DFT results

crystal & symmetry & system & experimental value & method & remark & result \\
\hline
Na$_2$NiO$_2$ & Immm & uniaxially strained by +1% along [100] & - & DFT (LDA) & without LO-TO splitting & maximum zone-center phonon frequency (no LO-TO splitting) 614 1/cm \\
In2CrO6 & P-31m & +3% uniaxial strain along [0001], other dimensions held & - & DFT-PBEsol & - & lowest zone-centre optic mode frequency (negative when imaginary) -179.1 1/cm \\
KCa$_4$AsO$_3$ & P$\bar{6}$m2 & - & - & DFT-r2SCAN & - & reciprocal of the direction-averaged inverse hole effective mass 2.296 m₀ \\
MgNiTi$_2$O$_6$ & R3 & under biaxial strain of +1% in the (0001) plane & - & DFT-PBEsol & - & lattice strain perpendicular to the (0001) planes -0.830 % \\
zinc(II) sulfide & P6$_3$mc & under biaxial strain of +4.5% in the (0001) plane & unstrained ZnS (8-layer polytype, P63mc): volume = 19.71 Å³/atom (diffraction) & DFT-PBEsol & - & V/N 20.4 A^3/atom \\
SrCaZr$_2$O$_6$ & Imm2 & at p = 20 GPa & - & DFT (LDA) & - & longest O bond length in the first coordination shell 2.210 Å; change in cell volume -9.127 % \\
Pd$_6$SnGeSi & P$\bar{6}$ & - & - & DFT-PBE & - & ρ 9.957 g cm⁻³; average nearest-neighbor distance 2.539 Å; cell length a 6.826 Å; unit-cell parameter c 3.546 Å; average Pd-site bond length (first coordination sphere) 2.829 Å \\
InGa$_3$N$_4$ & Pm & uniaxially strained by +1% along [010] & - & SCAN & - & V/N 12.4 A^3/atom \\
cubic lutetium dihydride & - & under biaxial strain of +0.75% in the (110) plane & - & DFT-PBEsol & - & average DOS within approximately ±0.2 eV of the Fermi level 0.193 states/eV per atom; Fermi velocity averaged over the Fermi surface 7.173 10⁵ m/s; energy difference ΔE with respect to the unstrained lattice 0.750 meV atom⁻¹; average in-plane stress (σ$_{xx}$ + σ$_{yy}$)/2 (tensile > 0) 1.565 GPa \\
SnGeSi$_2$O$_8$ & Pm & - & - & DFT-PBE & - & calculated energy band gap 2.25 eV \\
PbSiCSn & R3m & - & - & rev-vdW-DF2 & - & E$_{form}$ 0.23 eV per atom \\
Li3Cl2F & I4/mmm & - & - & PBE+D3(BJ) & - & average electronic part of the relative permittivity 2.682; polarization-averaged long-wavelength refractive index 1.638; n$_e$ − n$_o$ -0.043 \\
V3ReS6Se2 & P3m1 & - & - & vdW-DF-cx & - & total magnetic moment per atom 0.12 μ_B/atom \\
iron palladium & P$\bar{6}$m2 & - & FePd (CuAuI type, P4/mmm): ordered moment = 2.85 μB (for Fe) & DFT-PBE & - & average DOS within approximately ±0.2 eV of the Fermi level 0.876 states/eV per atom; Fermi velocity averaged over the Fermi surface 3.483 10⁵ m/s; spin polarisation near the Fermi level -68.59 %; largest local magnetic moment (spin contribution) 2.871 μ_B \\
SrCaTi$_2$O$_6$ & P4mm & under biaxial strain of +1.2% in the (001) plane & - & DFT-PBEsol & - & calculated direct gap E$_g$,dir 2.351 eV \\
CdGe$_2$SnTe$_5$ & P3m1 & - & - & rev-vdW-DF2 & - & V/N 28.7 A^3/atom \\